* copper [Fm-3m, no. 225]: PW91 volume 11.7 Å³ per atom; vs experiment: volume = 11.83 Å³/atom (diffraction)
* rutile germanium oxide: DFT (LDA) volume 9.1 Å³ per atom; vs experiment: volume = 9.20 Å³/atom (diffraction)